Simulation summary

formula & space group & case & method & remark & result & expt. \\
\hline
magnesium tin nitride(11-20) surface & R3m & 5.1-Å-thick slab & LDA & - & electron affinity (EA) 5.14 eV & - \\
rock-salt PbTe & Fm-3m & (110) surface, 4.6 Å film & HSE06@PBE & - & electron affinity (EA) 3.43 eV & PbTe (cubic, Fm-3m): electron affinity = 4.6 eV (298 K) \\
guanajuatite (dibismuth triselenide) & - & (100)-oriented surface, 5.8-Å-thick slab & PBE & - & surface energy 0.05 J m-2 & - \\
CdZn₄SSe₄ & Cm & point defect Seᵢ⁰, 30-atom simulation cell, with respect to the elemental phases & r²SCAN & doubtful: it includes the strain energy of another functional's geometry & formation enthalpy 1.85 eV & - \\
ordered SnS₀.₅Se₀.₅(100) surface & Pmn2₁ & 4.1-Å-thick slab & HSE06 & - & valence band maximum below the vacuum level 5.34 eV & - \\
3C-carborundum(110) surface & F-43m & H-terminated 9.3 Å slab & LDA & - & electron affinity (EA) 3.27 eV & - \\
HgCdZn₂S₄ & P3m1 & point defect Cu_Zn (site 2 of 2), 1 out of 8 & PBE+D3(BJ) & doubtful: it includes the strain energy of another functional's geometry & substitution energy 1.74 eV & - \\
CrB-type yttrium monosilicide(100) surface & Cmcm & 8.6-Å-thick slab & PBE & - & E_vac − EF 3.69 eV & - \\
YScN₂(110) surface & P4/mmm & 11.8-Å-thick slab & PBE & - & mean nearest-neighbour (NN) spacing 2.279 angstrom; film thickness (nucleus to nucleus) 9.544 angstrom; shortest interatomic distance 2.159 angstrom & - \\
barium monoselenide & I4/mmm & point defect V_Se⁰, -0.75% biaxial strain in the (001) plane, 32-atom supercell & HSE03 & - & calculated largest gap near EF 1.356 eV; calculated E_gap (HOMO-LUMO) 0.000 eV; maximum atom-resolved spin moment 0.042 μB & undoped BaSe (Fm-3m): band gap = 3.58 eV \\
ZnBr2 & - & sheet & WC & - & valence band maximum below the vacuum level 7.01 eV & - \\
CdAl2SnO6 & P-3m1 & neutral O vacancy (next to 1 Al), 30-atom cell & rev-vdW-DF2 & - & calculated largest gap near EF 0.766 eV; calculated E_gap (HOMO-LUMO) 0.766 eV & - \\
W₃S₃TeSe₂ & Cm & free-standing 2D crystal, 1 ML & r²SCAN+D3(BJ) & doubtful & valence band maximum below the vacuum level 5.99 eV & - \\
InN & F-43m & (110) surface, 5.4 Å film & PET-OMat-S (machine-learned potential) & - & surface energy 1.33 J m-2 & - \\
ordered In₀.₅Al₀.₅N & Pmn2₁ & - & PBEsol & - & calculated band gap Eg 1.05 eV & In0.5Al0.5N (alloy, wurtzite, P63mc): optical gap = 2.56 eV (film, sputtered on sapphire, degenerate n-type 10^20-10^21 cm-3, Burstein-Moss shifted) \\
Si₂CGe & I-42d & - & HSE03 & - & calculated band gap Eg 0.99 eV & - \\